With PET-OMat-S (machine-learned potential), we obtain for CGeSi10 (Cm) a shear modulus (Hill average) of 56.94 GPa, a Young's modulus (Hill average) of 141.3 GPa, a Poisson's ratio (Hill average) of 0.240, a Vickers hardness (empirical estimate) of 8.598 GPa, a longitudinal speed of sound in a polycrystal of 7.862 km/s and a transverse speed of sound in a polycrystal of 4.596 km/s.

With DFT (PBEsol), we obtain for rhombohedral Zr5SnN8 (R-3m, rhombohedral) a mean electron effective mass of 0.38 m_e.

With DFT (PBEsol), we obtain for orthorhombic AgIrRu2 (Pmm2, orthorhombic) a longest distance from Ru to its first shell of neighbours of 2.947 Å.

With r2SCAN meta-GGA, we obtain for hexagonal ZrN (zirconium(III) nitride) (P63/mmc, hexagonal) (under biaxial strain of +3% in the (0001) plane, other dimensions fixed) (remark: doubtful) a mean Fermi velocity of 4.547 10⁵ m/s.

Calculations on CuTaS3 (Pnma) (+1.2% biaxial strain in the (001) plane) with DFT (PBEsol) yield a longest distance from S to its first shell of neighbours of 2.675 Å and a strain normal to the (001) plane of -0.885 %.

With DFT (PBEsol), we obtain for trigonal Al3NPAs (P3m1, trigonal) a formation energy of -0.49 eV/atom.

With r2SCAN meta-GGA, we obtain for cementite-type trinickel carbide (+1.2% uniaxial strain parallel to [001]) a lattice constant a of 4.879 Å, a lattice constant b of 6.682 Å, a lattice constant c of 4.485 Å, a density of 8.545 g/cm³, a mean distance to the nearest neighbour of 1.925 Å and a shortest distance from Ni to its first shell of neighbours of 1.909 Å. Experiment gives unstrained Ni3C (trigonal, R-3c) a density of 7.957 g/cm³.

Calculations on tetragonal Ti2BiKO6 (P4/mmm, tetragonal) with DFT (PBEsol) yield a volume of 11.8 Å³/atom.

Calculations on tetragonal Sn2PtFeLa (I-4m2, tetragonal) with DFT (PBE) yield a density of 9.091 g/cm³, a mean distance to the nearest neighbour of 2.814 Å, a lattice constant a of 4.603 Å, a lattice constant c of 10.82 Å and a mean distance from the Sn site to its 5 nearest neighbours of 2.676 Å.

Calculations on Zr2Au (I4/mmm) with SevenNet-0 (machine-learned potential) yield a formation energy of -0.41 eV/atom.

Calculations on orthorhombic CoLaBaO4 (Aea2, orthorhombic) with PBE+U yield a largest spin moment on one atom of 2.900 μB.

Calculations on cubic ReScSr2O6 (Fm-3m, cubic) with optB86b-vdW (remark: doubtful) yield a spin polarisation near the Fermi level of 23.94 % and a largest spin moment on one atom of 0.505 μB.

Calculations on hexagonal GaNaS2 (P-6m2, hexagonal) with PBE+D3(BJ) yield a density of 2.721 g/cm³, a mean distance to the nearest neighbour of 2.465 Å, a lattice constant a of 3.657 Å, a lattice constant c of 16.53 Å and a mean distance from the Na site to its 4 nearest neighbours of 2.785 Å.

With DFT (PBEsol), we obtain for trigonal PrKH2 (P-3m1, trigonal) a density of 4.337 g/cm³, a mean distance to the nearest neighbour of 2.541 Å, a lattice constant a of 3.429 Å, a lattice constant c of 6.843 Å and a mean distance from the Pr site to its 6 nearest neighbours of 2.458 Å.

With rev-vdW-DF2, we obtain for orthorhombic ScB2P3 (Cmcm, orthorhombic) (same cell size and shape as AlB2P3) a mean distance to the nearest neighbour of 1.891 Å and a mean distance from the Sc site to its 3 nearest neighbours of 2.343 Å.

With HSE06@PBE, we obtain for orthorhombic SnSiO4 (Cmmm, orthorhombic) a calculated band gap of 4.18 eV.

Calculations on trigonal Ga2PAs (P3m1, trigonal) (ordering with P3m1 symmetry, 33% of pairs unlike) with r2SCAN meta-GGA yield a volume of 21.5 Å³/atom.

With SevenNet-0 (machine-learned potential), we obtain for cubic FeV3 (Fm-3m, cubic) a volume of 12.4 Å³/atom.

With DFT-LDA, we obtain for Hg6S2SeTe3 (Cm) (+2% biaxial strain in the (001) plane, other dimensions held) a mean distance to the nearest neighbour of 2.649 Å, a shortest distance from Se to its first shell of neighbours of 2.665 Å and a longest distance from Se to its first shell of neighbours of 2.723 Å.

With DFT-LDA, we obtain for alpha-CsCl (Pm-3m) (+1% biaxial strain in the (001) plane) a mean electronic relative permittivity of 3.141. Measurements on unstrained CsCl (Pm-3m) find an electronic permittivity of 2.6 (square of refractive index).

Calculations on half-Heusler lanthanum platinum bismuthide with DFT (PBEsol) yield a density of 11.16 g/cm³, a mean distance to the nearest neighbour of 2.972 Å, a lattice constant a of 6.863 Å and a mean distance from the La site to its 4 nearest neighbours of 2.972 Å. As measured, it has a = 6.867 Å.

Calculations on triclinic Nb2VTaO10 (P1, triclinic) (-1.5% (010) biaxial strain) with MACE-MPA-0 (machine-learned potential) yield an energy relative to the unstrained cell of 3.997 meV/atom and a mean in-plane stress, positive in tension of -3.076 GPa.

Calculations on orthorhombic CoMgO2 (Pmn21, orthorhombic) (+1% (010) biaxial strain) with rigid-ion Morse (force field) yield an energy relative to the unstrained cell of 0.884 meV/atom and a mean in-plane stress, positive in tension of 1.191 GPa.

Calculations on fluorite-type magnesium difluoride with DFT (PBEsol) yield a density of 3.444 g/cm³, a mean distance to the nearest neighbour of 2.137 Å, a lattice constant a of 4.934 Å and a mean distance from the Mg site to its 8 nearest neighbours of 2.137 Å. In the lab, MgF2 (sellaite, P42/mnm) shows a density of 3.15 g/cm³ (298 K).